First-principles data

rVV10 gives ZrNiCuAl [P63mc] a DOS within ~0.2 eV of E<sub>F</sub> of 0.648 states/eV per atom.

vdW-DF2 predicts that tetragonal Y<sub>4</sub>Au<sub>3</sub>Zn [P4/mmm, #123] has a DOS within ~0.2 eV of E<sub>F</sub> of 0.646 states/eV per atom.

rev-vdW-DF2 gives monoclinic Zr<sub>2</sub>CoSi<sub>2</sub> [C2/m, #12] (under uniaxial strain of -3% in the [100] direction, other dimensions fixed) a DOS within ~0.2 eV of E<sub>F</sub> of 0.685 states/eV per atom.

rev-vdW-DF2 gives WPt2 [Immm] (at 8 GPa) a DOS within ~0.2 eV of E<sub>F</sub> of 0.544 states/eV per atom and an average Fermi velocity of 5.782 10⁵ m/s.

hybrid DFT (HSE06) gives trigonal Al<sub>3</sub>BP<sub>3</sub>Sb [P3m1, #156] (under 6 GPa) a DOS within ~0.2 eV of E<sub>F</sub> of 0.105 states/eV per atom.

LDA+U gives MnPd2PtO6 [Cmmm] (+1.5% biaxial strain in the (001) plane, other dimensions held) a DOS within ~0.2 eV of E<sub>F</sub> of 0.413 states/eV per atom, a spin polarization near the Fermi level of -10.23 % and a highest spin magnetic moment among all atomic sites of 4.458 Bohr magnetons.

DFT (r2SCAN) gives IrNi2Ge4 [R-3m] a DOS within ~0.2 eV of E<sub>F</sub> of 0.324 states/eV per atom.

MS-B86bl gives Ag3Al [Pmm2] (remark: doubtful: the k-mesh, or the interpolation on it, may be too coarse) a DOS within ~0.2 eV of E<sub>F</sub> of 0.313 states/eV per atom.

SCAN gives hexagonal AuCu<sub>5</sub> [P-62m, #189] a DOS within ~0.2 eV of E<sub>F</sub> of 0.312 states/eV per atom.

DFT (r2SCAN) gives orthorhombic TiCr<sub>3</sub> [Immm, #71] a DOS within ~0.2 eV of E<sub>F</sub> of 0.807 states/eV per atom and an average Fermi velocity of 3.482 10⁵ m/s.

WC gives RhPtAl2 [Cmmm] a DOS within ~0.2 eV of E<sub>F</sub> of 0.311 states/eV per atom and an average Fermi velocity of 7.432 10⁵ m/s.

DFT (LDA) predicts that tetragonal VSb<sub>2</sub> [I4/mcm, #140] (biaxial ε<sub>∥</sub> = -2%, (110) plane) has a DOS within ~0.2 eV of E<sub>F</sub> of 0.786 states/eV per atom, an energy difference ΔE with respect to the unstrained lattice of 12.46 meV per atom and an avg. in-plane stress (+ = tension) of -5.491 GPa.

DFT (r2SCAN) predicts that MoSi4C5 [P3m1] has a DOS within ~0.2 eV of E<sub>F</sub> of 0.145 states/eV per atom.

DFT-PBEsol gives rhombohedral CaLa<sub>2</sub>Cu [R-3m, #166] a DOS within ~0.2 eV of E<sub>F</sub> of 1.324 states/eV per atom, an average Fermi velocity of 1.961 10⁵ m/s, a polycrystalline shear modulus in the Voigt-Reuss-Hill approximation of 7.64 GPa, a Young's modulus E in the Hill approximation of 20.72 GPa, an elastic stiffness c11 of 35.88 GPa and an elastic stiffness c12 of 16.05 GPa.

DFT-PBEsol predicts that tetragonal Sr<sub>4</sub>ZnIn [P4/mmm, #123] (under uniaxial strain of +1.2% in the [001] direction) has a DOS within ~0.2 eV of E<sub>F</sub> of 0.774 states/eV per atom, an energy difference ΔE with respect to the unstrained lattice of 0.460 meV per atom and a uniaxial tensile stress (negative in compression) of 0.274 GPa.

r2SCAN+rVV10 predicts that ZrIr2SSe5 [Cm] has a DOS within ~0.2 eV of E<sub>F</sub> of 0.468 states/eV per atom.

hybrid DFT (HSE06) predicts that orthorhombic Ta<sub>3</sub>PtN [Pmmm, #47] (lattice parameters set to V<sub>3</sub>PtN values) has a DOS within ~0.2 eV of E<sub>F</sub> of 0.421 states/eV per atom.

optB86b-vdW gives Ti2VSi3 [Amm2] a DOS within ~0.2 eV of E<sub>F</sub> of 0.657 states/eV per atom.

rev-vdW-DF2 gives MnV2S6 [C2/m] a DOS within ~0.2 eV of E<sub>F</sub> of 0.411 states/eV per atom, a spin polarization near the Fermi level of -36.06 % and a highest spin magnetic moment among all atomic sites of 1.716 Bohr magnetons.

When MnCo2Ge (Fm-3m) at ambient pressure is measured, the ordered moment is 3.25 μB (for Mn, XMCD). DFT (r2SCAN) gives Heusler MnCo<sub>2</sub>Ge (under 10 GPa) a DOS within ~0.2 eV of E<sub>F</sub> of 0.291 states/eV per atom, an average Fermi velocity of 5.674 10⁵ m/s, a spin polarization near the Fermi level of 88.89 % and a highest spin magnetic moment among all atomic sites of 3.177 Bohr magnetons.

LDA+SOC predicts that VTaP2 [Imm2] has a DOS within ~0.2 eV of E<sub>F</sub> of 0.224 states/eV per atom and an average Fermi velocity of 2.452 10⁵ m/s.

r2SCAN+D4 gives Ga2Al2PBi3 [Amm2] a DOS within ~0.2 eV of E<sub>F</sub> of 0.064 states/eV per atom.

WC predicts that rhombohedral Zr<sub>2</sub>BTe [R-3m, #166] has a DOS within ~0.2 eV of E<sub>F</sub> of 0.464 states/eV per atom and an average Fermi velocity of 4.709 10⁵ m/s.

r2SCAN+rVV10 predicts that tetragonal Y<sub>2</sub>NiZnC [P4/mmm, #123] has a DOS within ~0.2 eV of E<sub>F</sub> of 0.774 states/eV per atom.